Calculated properties

Calculations on an isolated sheet of alpha-GeSe (#62) (1L nanosheet) with rev-vdW-DF2 yield an IP of 4.67 eV. In experiments on GeSe (orthorhombic (GeS-type, Pnma)), the ionisation energy is 5.47 eV (photoemission).
Calculations on an isolated sheet of PbBi₂Te₄ with hybrid DFT (HSE06) yield an electron affinity χ of 4.35 eV.
With DFT-PBE, we obtain for the RbKH₂(112̄0) surface (#166) (d_slab = 4.1 Å) a computed minimum vertical band gap of 2.439 eV.
With DFT-PBE, we obtain for the neutral Sn_S defect in SnS₂ (#227) (supercell of 24 atoms, under sulfur-rich conditions) a formation energy of 2.24 eV.
Calculations on an isolated sheet of Al₂TeSe with PBE0@PBE (remark: doubtful) yield an electron affinity χ of 3.02 eV.
Calculations on the fluorite-type CoSi₂(111) surface (#225) (d_slab = 12.4 Å) with DFT-PBE yield a mean NN distance of 2.303 angstrom, a height difference between the highest and lowest nuclei in the film of 10.58 angstrom and a min. internuclear distance of 2.288 angstrom.
With DFT-PBEsol, we obtain for the CaHgF₂I₂(112̄0) surface (#166) (d_slab = 3.9 Å) an electron affinity χ of 3.77 eV.
Calculations on the wurtzite MgTe(101̄0) surface (d_slab = 8.0 Å) with PW91 yield a computed minimum vertical band gap of 2.490 eV. In the lab, bulk MgTe (β, wurtzite, P63mc) shows a band gap of 3.49 eV (direct).
With DFT (r2SCAN), we obtain for the (11-20) surface of K4ZnP2 (R-3m) (11.3 Å film) an electron affinity χ of 1.83 eV.
Calculations on the Au₃Zn(111) surface (#221) (d_slab = 9.3 Å) with DFT (LDA) (remark: doubtful: it includes the strain energy of another functional's geometry) yield a surface energy γ of 1.29 J m⁻².
With DFT-PBE, we obtain for rutile MgF₂ (#136) a formation energy per atom of -3.55 eV per atom. In experiments on it, the formation enthalpy is -1124 kJ/mol, or -3.884 eV/atom (298 K, experimental value from the JANAF tables).
Calculations on an isolated sheet of VSnSe₄ (#12) (2L) with DFT (r2SCAN) (remark: doubtful) yield a WF of 5.73 eV.
With HSE06@PBE, we obtain for ilmenite-type LiNbO3 (R-3) a computed band gap E_g of 5.89 eV. Experiment gives LiNbO3 (R3c) an optical gap of 3.9 eV (single crystal).
With PET-OMat-S (machine-learned potential), we obtain for zinc-blende AlP an atomic volume of 20.9 A^3/atom.
With PET-OMat-S (machine-learned potential), we obtain for HfTaC₂ (#123) a bulk modulus of 271 GPa.
With DFT (r2SCAN), we obtain for an isolated sheet of GeO a m_h* (harmonic average over directions) of 2.463 mₑ.